First-principles data

Crystal & Symmetry & Case & Functional & Remark & Formation energy [eV per atom] & experiment \\
\hline
Pb4SSeTe2 & Pmm2 & - & r2SCAN & doubtful: it includes the strain energy of another functional's geometry & -0.6 & - \\
CdZnS2 & P3m1 & P3m1 ordering, 12% unlike pairs & r2SCAN & - & -0.9 & - \\
YSc2In2N5 & Imm2 & - & r2SCAN & - & -1.2 & - \\
CdAl & Pm-3m & - & rSCAN & doubtful: it includes the strain energy of another functional's geometry & 0.3 & - \\
ferroelectric lithium metaniobate & R3c & space group Cc before optimization & PBE & doubtful: it includes the strain energy of another functional's geometry & -2.5 & formation enthalpy -1342 kJ/mol (rhombohedral, powder, 298 K, oxide melt solution calorimetry with thermochemical cycle) \\
MgTiPBr & Pmm2 & - & PBEsol & - & -0.5 & - \\
Mn3Co & Cmmm & - & SevenNet-l3i5 (machine-learned potential) & - & 0.0 & - \\
SmMn4Sn6 & C2 & - & PBE & - & -0.1 & - \\
Pb2TiZrO6 & Amm2 & - & r2SCAN & doubtful: it includes the strain energy of another functional's geometry & -2.7 & - \\
ScB3N4 & Imm2 & - & PBE+D3(BJ) & - & -0.5 & - \\
VCoSi & F-43m & - & LDA & - & -0.6 & - \\
Ta2NbP3 & Ima2 & - & WC & - & -0.4 & - \\
WMoSe2Te2 & - & ultrathin sheet & PET-OMat-S (machine-learned potential) & - & -0.4 & - \\
In2PSb & P3m1 & - & PBE+D3 & doubtful: it includes the strain energy of another functional's geometry & -0.1 & - \\
CuAu-ordered GaAlN2 & P-4m2 & - & PBE+D3(BJ) & - & -1.0 & - \\
technetium mononitride & P63/mmc & - & r2SCAN+rVV10 & - & -0.1 & - \\
Lu2Ga2P2SbAs & Pmm2 & - & PBE & - & -0.5 & - \\
Sc2In3BN6 & Cm & - & WC & doubtful: it includes the strain energy of another functional's geometry & -0.8 & - \\
NiZnZrO4 & C2 & - & PBE+U & - & -2.4 & - \\
Hf2ZrCAs & R3m & - & r2SCAN & - & -0.8 & - \\
LaGaAlSb3 & P3m1 & - & PBEsol & - & -0.2 & - \\
Sc2PBr & P4/mmm & - & SevenNet-0 (machine-learned potential) & - & -1.0 & - \\
CsGaSeTe & Fmmm & - & RPBE & doubtful: it includes the strain energy of another functional's geometry & -0.8 & - \\
W4CoNi & R-3m & - & PBE & doubtful: it includes the strain energy of another functional's geometry & 0.7 & - \\
Ge2BiSb3Te8 & Pm & - & PBEsol & - & 0.0 & - \\
MgGa2C2 & P-6m2 & - & SCAN & doubtful: it includes the strain energy of another functional's geometry & 0.8 & - \\
TiNiSi4 & Amm2 & - & r2SCAN & doubtful: it includes the strain energy of another functional's geometry & -0.1 & - \\
In2SSe2 & P-3m1 & - & PBE+D3(BJ) & - & -0.5 & - \\
In4PAsSb2 & Cm & - & PBEsol & - & -0.1 & - \\
HfSi5C6 & P3m1 & - & optB88-vdW & doubtful: it includes the strain energy of another functional's geometry & -0.3 & - \\
V5Co4As4 & I4/m & - & PBE & - & -0.3 & - \\
Mg3Zn5S7Se & P3m1 & - & optB88-vdW & doubtful: it includes the strain energy of another functional's geometry & -1.2 & - \\